First-principles data

When the (100) surface plane of CaNi2As2 (I4/mmm) (t_film = 8.2 Å) is calculated with LDA, the work function is 4.08 eV.
When the (010) surface of MgCdZn2O4 (Amm2) (4.0 Å film) is calculated with revTPSS, the work function is 5.54 eV.
We ran PBE+D3(BJ) on a 2D sheet of TaSnSe4 (P2/m) (number of layers: 2) and found that its work function is 5.33 eV.
When a 2D sheet of rhombohedral graphite (C) (number of layers: 3) is calculated with vdW-DF-C09 (remark: doubtful), the work function is 4.53 eV. Measurements on C (graphene, P63/mmc) find a work function of 4.6 eV (monolayer).
We ran LDA on a (001) surface slab of NiSi (around 14 angstroms thick, outermost nickel swapped out for palladium) and found that its work function is 4.63 eV.
We ran PBEsol on the (11-20) surface plane of LiVO2 (R-3m) (t_film = 6.9 Å) and found that its work function is 3.30 eV.
When the (11-20) surface plane of AgAl3 (P-6m2) (t_film = 7.2 Å) is calculated with PBEsol, the work function is 4.13 eV.
We ran PBE on a (111) surface slab of AuGa2 (around 14 angstroms thick, outermost gallium swapped out for antimony) and found that its work function is 4.27 eV.
When a 2D sheet of AuBiAsCl (R3m) (number of layers: 4) is calculated with PBE+D3(BJ) (remark: doubtful), the work function is 4.95 eV.
We ran r2SCAN on the (100) surface plane of TiNbO4 (P-421m) (t_film = 4.8 Å) (remark: doubtful) and found that its work function is 4.42 eV.
When a (10-10) surface slab of Nb2C (around 8 Å in thickness) is calculated with PBE, the work function is 3.28 eV.
When a neutral lead vacancy in a sheet of PbCdTe2 (36-atom host supercell) is calculated with PBE+D3(BJ) (remark: doubtful), the work function is 3.48 eV.